Compound, Space group, System, expt., Functional, Remark, Result
ordered AuAl1.25Ga0.75, P-42m, -, -, GGA-PBEsol, doubtful: it includes the strain energy of another functional's geometry, formation energy from the elements -0.38 eV/atom
rock-salt zirconium nitride, -, -, "shear modulus = 157 GPa (cubic rocksalt), Young's modulus = 510 GPa (fcc), C11 = 471 GPa (rock salt), C12 = 88 GPa (295 K, neutron scattering)", rVV10, -, D(E) averaged from about 0.4 eV below to about 0.4 eV above EF 0.339 states/eV per atom; VRH shear modulus G 144.5 GPa; VRH-averaged elastic modulus E 361.4 GPa; C11 430.3 GPa; C12 193.6 GPa; C13 103.1 GPa
hcp silver, -, "ε_[0001] = -1%, uniaxial", -, GGA-PBE, -, min. optical phonon freq. at Γ (imag. as negative) 69.29 cm^-1
Mo2S4Se2W, P3m1, "ε_[1-100] = +2.25%, uniaxial", -, rev-vdW-DF2, -, hole effective mass (harmonic mean over directions) 0.866 mₑ; strain energy Es 5.460 meV atom⁻¹; axial stress under uniaxial loading (tensile positive) 4.196 GPa